DFT results

With GGA-PBEsol, we obtain for Li<sub>2</sub>CdThTe<sub>4</sub> in P2/m a ΔE<sub>f</sub> of -0.86 eV/atom.

With GGA-PBEsol, we obtain for Cd2Sc3InO8 in R-3m (-2.4% biaxial strain in the (0001) plane) a calculated minimum direct band gap of 2.493 eV.

With MACE-MPA-0 (machine-learned potential), we obtain for ScCuTe<sub>2</sub> in P-42<sub>1</sub>m (remark: without LO-TO splitting) a maximum zone-center phonon frequency (no LO-TO splitting) of 194 cm-1.

Calculations on Cd2ScZn in F-43m with DFT-LDA yield a density of states within about 0.2 eV of the Fermi energy of 0.354 states/eV per atom and an avg. Fermi velocity v<sub>F</sub> of 6.954 10⁵ m/s.

With G0W0+BSE, we obtain for thortveitite-type Sc<sub>2</sub>Ge<sub>2</sub>O<sub>7</sub> a binding energy E<sub>bind</sub> of the lowest momentum-direct exciton of 0.896 eV, an energy of the first bright exciton of 5.755 eV and a n(589 nm) with excitonic effects of 1.966. In the lab, it shows a refractive index of 1.847.

Calculations on KHBr<sub>2</sub> in R-3m (-3.6% strain applied along the [1-100] axis) with HSE06 hybrid DFT yield a lowest optical phonon frequency at Γ (imaginary shown as negative) of 51.35 cm-1.

Calculations on YPt<sub>5</sub> in F-43m with GGA-PBEsol yield a mean atomic volume of 17.0 Å^3/atom.

Calculations on SrLaNaSSe2 in Cmcm with r2SCAN meta-GGA (remark: without LO-TO splitting) yield a maximum zone-center phonon frequency (no LO-TO splitting) of 296 cm-1.

With GGA-PBEsol, we obtain for Sr<sub>2</sub>AgAuNi<sub>2</sub>Si<sub>4</sub> in C222 a density of states within about 0.2 eV of the Fermi energy of 0.558 states/eV per atom, a G<sub>Hill</sub> of 50.81 GPa, a Young's modulus (Voigt–Reuss–Hill average) of 130.3 GPa, a Poisson's ratio (Hill) of 0.282, a speed of sound (longitudinal, polycrystalline) of 5.017 km s⁻¹ and a transverse elastic wave velocity in the polycrystal of 2.764 km s⁻¹.

Calculations on Ru2Rh in C2/c (on the lattice of Ru2Ni) with r2SCAN meta-GGA yield an electron-phonon resistivity at 300 K of 7.9 μΩ·cm.

With LDA+SOC, we obtain for ScMnFe<sub>4</sub> in F-43m a net spin moment of 1.65 μB/atom.

With PET-OMat-S+D3(BJ) (machine-learned potential), we obtain for YScAl2N4 in C2/m (remark: without LO-TO splitting) a maximum zone-center phonon frequency (no LO-TO splitting) of 671 cm-1.

Calculations on IrSnSe<sub>4</sub> in C2/m (+1.6% biaxial strain parallel to (100)) with vdW-DF3-opt2 yield a density of states within about 0.2 eV of the Fermi energy of 0.667 states/eV per atom.

Calculations on YTaO<sub>4</sub> in P4/nbm with rev-vdW-DF2 (remark: doubtful: it includes the strain energy of another functional's geometry) yield a ΔE<sub>f</sub> of -3.47 eV/atom. In the lab, YTaO4 (M' monoclinic, P2/c) shows a formation enthalpy of -3.571 eV/atom (powder, 298 K, oxide melt solution calorimetry with literature oxide enthalpies).

With HSE06 hybrid DFT, we obtain for AgCuZnSiTe<sub>4</sub> in I-4 a mean atomic volume of 28.5 Å^3/atom.

With PBEsol+D3(BJ), we obtain for Mg<sub>3</sub>ZnTe<sub>4</sub> in P-43m a mean clamped-ion dielectric constant of 6.382, a mean long-wavelength refractive index of 2.526 and an extraordinary minus ordinary refractive index of 0.000.